Simulation summary

1. Pb2Sn2I7Br, two-dimensional (2D) nanosheet: r²SCAN (remark: doubtful) electron affinity 3.87 eV
2. HfZrSn2S8 (No. 12), uniaxially strained by +0.5% along [010]: r²SCAN calculated smallest direct gap 0.738 eV
3. half-Heusler YAuSn: GGA-PBE compression modulus 81 GPa
4. Si2N2O (disilicon dinitride oxide) (No. 36), uniaxially strained by -1% along [001]: GW (G₀W₀@PBE) calculated E_gap 7.16 eV
5. NiCuAl3 (No. 156): PET-OMat-S (machine-learned potential) atomic volume 14.2 Å³/atom
6. YPbPS (No. 123), under biaxial strain of -4.5% in the (001) plane: RPBE DOS near EF (about ±0.2 eV) 0.041 states/eV per atom, energy difference ΔE with respect to the unstrained lattice 66.93 meV/atom, mean in-plane stress σ∥ (positive = tensile) -10.46 GPa
7. σ-Ta2Al (P42/mnm): r²SCAN DOS near EF (about ±0.4 eV) 0.569 states/eV per atom
8. PbSiGe2 (No. 156), under biaxial strain of +2% in the (0001) plane: GGA-PBE DOS near EF (about ±0.2 eV) 0.170 states/eV per atom
9. GeSi5N8 (I-4), +1.5% uniaxial strain along [110], other dimensions held: DFT-LDA energy difference ΔE with respect to the unstrained lattice 3.191 meV/atom, uniaxial stress σ (positive in tension) 7.227 GPa
10. Ni2PI (No. 31): SCAN DOS near EF (about ±0.2 eV) 0.542 states/eV per atom
11. Zn3InGaO6 (No. 160): SCAN electron band mass 0.17 m₀; vs lab value: Zn3InGaO6 (R-3m): electron mass 0.2 m_e (Seebeck coefficient against carrier density)
12. SnGe (P63mc): PET-OMat-S (machine-learned potential) (remark: without LO-TO splitting) highest optical phonon frequency at Γ 220 cm^-1
13. PbB2GeO6 (No. 148): MACE-MPA-0 (machine-learned potential) compression modulus 120 GPa
14. Al4PAs3 (Pmm2): GGA-PBEsol atomic volume 22.3 Å³/atom
15. LaScAl2O6 (P4/mmm), at 20 GPa: GGA-PBE harmonic mean of the directional hole effective masses 0.825 m₀
16. MnTe (Fm-3m): rVV10 (remark: not the ground state) total magnetic moment per atom 2.21 Bohr magnetons per atom
17. Mn2SSe (No. 12), +1.6% strain along [001], no Poisson relaxation: HSE maximum site-projected spin moment 4.400 Bohr magnetons
18. Li2TaNbO6 (No. 25): GGA-PBEsol formation enthalpy -2.65 eV atom⁻¹
19. TaVO5 (No. 11): GGA-PBEsol formation enthalpy -2.61 eV atom⁻¹
20. Ni3GeSi2 (Pmm2): MACE-MPA-0 (machine-learned potential) atomic volume 12.1 Å³/atom
21. Zr2Sn3Al3 (No. 115): DFT-LDA calculated E_gap 0.00 eV
22. Ca3NSb (Pm-3m): GGA-PBE (remark: doubtful: the gap is so narrow that the bands may be inverted) harmonic mean of the directional hole effective masses 0.131 m₀
23. SiSn (No. 51): DFT-LDA longest Si–neighbour distance in the first coordination sphere 2.574 angstrom
24. CdCuO2 (No. 160), uniaxially strained by +1% along [0001]: SCAN total magnetic moment per atom 0.25 Bohr magnetons per atom
25. SnHg3Se3Te (No. 6): rev-vdW-DF2 atomic volume 29.5 Å³/atom
26. InGa2P2As (No. 156), at 4 GPa: GFN1-xTB (tight binding) atomic volume 22.5 Å³/atom
27. CdGeS2 (No. 140), uniaxially strained by +2.25% along [001]: SCAN (remark: doubtful: it includes the strain energy of another functional's geometry) energy difference ΔE with respect to the unstrained lattice 5.616 meV/atom
28. Mo2ZrVSe8 (No. 164): rVV10 formation enthalpy -0.62 eV atom⁻¹
29. CaS3 (Pmm2): PET-OMat-S (machine-learned potential) atomic volume 22.0 Å³/atom
30. HfTi3O8 (Pmmm), +0.8% uniaxial strain along [010]: GGA-PBEsol energy difference ΔE with respect to the unstrained lattice 0.729 meV/atom, uniaxial stress σ (positive in tension) 3.083 GPa
31. TaVMo2O11 (No. 160): HSE calculated E_gap 2.48 eV
32. ZrWTe8 (No. 89), under biaxial strain of +2% in the (110) plane: GGA-PBEsol atomic volume 29.8 Å³/atom